With PBE0@PBE, we obtain for SnMg2F6 (P-62m) (+1% uniaxial strain along [0001]) a theoretical band-gap energy of 5.98 eV.
With HSE, we obtain for ZrNbPd12Sb2 (I4/mmm) (+1.6% uniaxial strain along [100], other dimensions held) a theoretical band-gap energy of 0.00 eV.
With r²SCAN, we obtain for Cd2SnGeAs4 (Fmm2) a density of electronic states g(E) within roughly 0.4 eV on either side of the Fermi level of 0.128 states/eV per atom.
Calculations on B2 ruthenium monoaluminide with optB88-vdW yield an elastic stiffness constant C44 of 117.5 GPa, a polycrystalline Poisson's ratio ν (Hill average) of 0.279, a polycrystalline longitudinal sound velocity of 6.537 km/s, a transverse acoustic velocity v_T in polycrystalline form of 3.620 km/s and a Debye temperature from elastic constants of 501.4 K. Measurements on RuAl (Pm-3m) find a Poisson's ratio of 0.28 (polycrystal, experimental column of Table 8).
Calculations on C6H4S4 (P-1) (at 0.5 GPa) with CHGNet 0.3.0+D3(BJ) (machine-learned potential) yield a min. optical phonon freq. at Γ (imag. as negative) of -38.36 cm⁻¹.
Calculations on UAuC2 (P4/nmm) with r²SCAN yield a density of electronic states g(E) within roughly 0.2 eV on either side of the Fermi level of 0.953 states/eV per atom, a near-E_F spin polarization of 63.59 % and a maximum site-projected spin moment of 1.768 μ_B.
With r2SCAN+D3(BJ), we obtain for C10H12O8 (P-1) (at 6 GPa) a V/N of 7.6 Å³/atom. Experimentally, C10H12O8 (P-1) at ambient pressure has a volume of 9.75 Å³/atom (110 K, diffraction).
Calculations on Ni12AlAgCu2 (P-1) (+3% biaxial strain in the (010) plane) with GGA-PBEsol yield a theoretical band-gap energy of 0.00 eV.
Calculations on PtNi5 (P-62m) with SevenNet-0 (machine-learned potential) yield a formation energy per atom of -0.03 eV/atom.
With HSE, we obtain for WSnO4 (P2_13) a theoretical min. direct gap of 4.595 eV. As measured, it has a band gap of 2.6 eV (β, cubic).
With HSE, we obtain for Pd5S (C2/m) a min. optical phonon freq. at Γ (imag. as negative) of -141.0 cm⁻¹.
With AM05, we obtain for CaScCu2Ge2 (P-3m1) a density of electronic states g(E) within roughly 0.2 eV on either side of the Fermi level of 0.424 states/eV per atom.
Calculations on Ti2Co3NiAl10 (Amm2) (-0.8% uniaxial strain along [010]) with r2SCAN+rVV10 yield a density of electronic states g(E) within roughly 0.4 eV on either side of the Fermi level of 0.408 states/eV per atom.
With SevenNet-l3i5 (machine-learned potential), we obtain for YSc5AlN7 (R3m) (remark: without LO-TO splitting) a top zone-centre optical mode of 713 cm⁻¹.
Calculations on MgAu5 (P-62m) with HSE yield a theoretical band-gap energy of 0.00 eV.
Calculations on Mn2NiGa3 (P4/mmm) with GGA-PBEsol yield a V/N of 12.4 Å³/atom.
Calculations on ordered Sn0.0625Ge0.875Si0.0625 (P3m1) with GGA-PBEsol yield a formation energy per atom of 0.03 eV/atom.
With GGA-PBEsol, we obtain for TiNbGa2As2 (P4mm) (on the lattice of TiNbSi2As2) a density of electronic states g(E) within roughly 0.2 eV on either side of the Fermi level of 0.446 states/eV per atom, a Hill-averaged shear modulus G_H of 78.40 GPa, an E_VRH of 203.3 GPa, an elastic stiffness constant C11 of 250.0 GPa, an elastic stiffness constant C12 of 159.0 GPa and an elastic stiffness constant C13 of 105.9 GPa.
Calculations on Ca3SnHf2O9 (P4/mmm) (at 1.5 GPa) with TPSS yield an effective mass of electrons of 0.39 m0.
With GGA-PBEsol, we obtain for CaRhF6 (R-3m) a density of electronic states g(E) within roughly 0.2 eV on either side of the Fermi level of 0.779 states/eV per atom, a near-E_F spin polarization of -96.30 % and a maximum site-projected spin moment of 0.648 μ_B.
With GGA-PBEsol, we obtain for CsRb3S2 (P-4m2) a V/N of 39.1 Å³/atom.
Calculations on Mn2IrCo2PdGa2 (P-4m2) (at 2 GPa) with r²SCAN yield a density of electronic states g(E) within roughly 0.2 eV on either side of the Fermi level of 0.326 states/eV per atom, a near-E_F spin polarization of 26.83 % and a maximum site-projected spin moment of 3.539 μ_B.
With GFN1-xTB (tight binding), we obtain for Pd8Te (I4/mmm) (+1.5% uniaxial strain along [110]) a V/N of 15.7 Å³/atom.
With HSE, we obtain for Ti4Ge2SnPb (P2/m) a V/N of 19.4 Å³/atom.
Calculations on MgHgS2 (Pmc21) with AM05 yield a formation energy per atom of -0.82 eV/atom.
Calculations on YInOTe2 (P4/nmm) with MACE-MPA-0 (machine-learned potential) yield a min. optical phonon freq. at Γ (imag. as negative) of 18.89 cm⁻¹.
With mBEEF, we obtain for Cs2NaYbCl6 (Fm-3m) (remark: doubtful) a harmonic average of the effective mass of holes over crystal directions of 2.072 m0.
Calculations on ordered Cd0.75Zn0.25Te (R3m) with r²SCAN yield a formation energy per atom of -0.55 eV/atom.
Calculations on UNi4Zn (F-43m) (+2.4% biaxial strain in the (001) plane, other dimensions held) with r2SCAN+SOC yield a density of electronic states g(E) within roughly 0.2 eV on either side of the Fermi level of 1.335 states/eV per atom, a ΔE vs. the undeformed cell of 18.11 meV/atom and an average in-plane normal stress (+ tensile, − compressive) of 8.553 GPa.
Calculations on SrCuF4 (Cmcm) with PET-OMat-S (machine-learned potential) yield a bulk elastic modulus of 56 GPa.
With r2SCAN+rVV10, we obtain for C10H24N2NiO6 (C2) (at 3 GPa) a min. optical phonon freq. at Γ (imag. as negative) of -53.47 cm⁻¹.
Calculations on Cs3NbO4 (I-42m) (on the lattice of Rb3NbO4) with HSE yield a mean nearest-neighbour distance of 2.206 Å and an avg. NN distance at the Cs site (4 neighbors) of 2.824 Å.